Calculated properties

compound  symmetry  system  expt.  theory  remark  volume [Å³/atom]
α-lithium gallate  -  -1.2% [11-20] uniaxial strain  unstrained LiGaO2 (Pna21): volume 10.75 Å³/atom (diffraction)  PBEsol  -  8.8
MgZnSiGeO6  R3  -  -  rigid-ion Morse (force field)  -  9.5
Mg3GeO4  Cmmm  -  -  r2SCAN  -  10.4
ZrTi3Si4  Pm  -  -  RPBE  -  16.0
ZrTi4N5  R-3m  -  -  GFN1-xTB (tight binding)  -  9.3
RuCoNiSi6  P3m1  +3% (0001) biaxial strain  -  PBEsol  -  13.9
AlW3  R-3m  -  -  EAM (force field)  -  16.5
CsScCl4  P42/nmc  -  -  PBEsol  -  37.2
Fe3Co2Ni  P4/mmm  +0.5% (100) biaxial strain  -  EAM (force field)  -  11.4
Zn3SeTe2  C222  -  -  Stillinger-Weber (force field)  doubtful: it relaxed to a cell whose proportions differ from the given one's by over 8%  24.8
GaAl5P3As3  P3m1  pressure: 1 GPa  -  r2SCAN  -  21.4
HfZr2NbN4  R3m  +1.5% [0001] uniaxial strain  -  MACE-MPA-0 (machine-learned potential)  -  11.8
NbMoN2  P-3m1  -1% [0001] uniaxial strain  -  PET-OMat-S (machine-learned potential)  -  10.5
HfSeTe  P3m1  -  -  PBE+D3(BJ)  -  26.4
K3InCl6  Fm-3m  -  K3InCl6 (P21/c): volume 27.65 Å³/atom (295 K, diffraction)  PBEsol  -  31.4
YCd3  Fm-3m  pressure: 2 GPa  YCd3 (Fm-3m) at ambient pressure: volume 25.45 Å³/atom (diffraction)  r2SCAN  -  22.0
SnPb2S3  Immm  +4.5% biaxial strain in the (001) plane  -  LAK  -  29.1
GaAlP2  R3m  pressure: 3 GPa  -  PET-OMat-S (machine-learned potential)  -  20.1
SiC  I-4m2  +2% biaxial strain in the (001) plane  unstrained SiC (R3m): volume 10.33 Å³/atom (diffraction)  PBE+D3(BJ)-ATM  -  10.7
GeSi2C2Sn  Imm2  +0.5% uniaxial strain along [010]  -  PBEsol  -  14.8
YScInN3  P3m1  -  -  PBE  -  13.1
Sm2Co7B3  P6/mmm  -  volume 12.03 Å³/atom (diffraction)  PBE  -  11.9
Gd4PtZn  F-43m  -  -  PBE+U  -  27.0
6H-cadmium iodide  P-3m1  -  CdI2 (P3m1): volume 35.45 Å³/atom (diffraction)  PBE+D3(BJ)  -  35.5
PbBr2 (lead bromide)  P42/mnm  -0.5% (001) biaxial strain  unstrained PbBr2 (Pnma): volume 30.32 Å³/atom (diffraction)  PBEsol  -  37.3
AgAuRe2O8  I-4  -  -  PBEsol  -  13.5
In2NP  R3m  -  -  LDA  -  19.8
CaPbNb2O6  P4/mmm  -  -  SevenNet-l3i5 (machine-learned potential)  -  13.5
Li2ZnCoF7  Imma  -  -  PBE+U  -  11.9
Pt3PdGe2Si2  Pm  +1.6% [001] uniaxial strain  -  r2SCAN  -  15.8
AgCuS (silver copper sulfide)  Cmcm  +1.2% [100] uniaxial strain  unstrained AgCuS (Cmcm): volume 18.00 Å³/atom (diffraction)  r2SCAN  -  18.3
gamma-Nb4N3  I4/mmm  at 4 GPa  -  PBE  -  11.8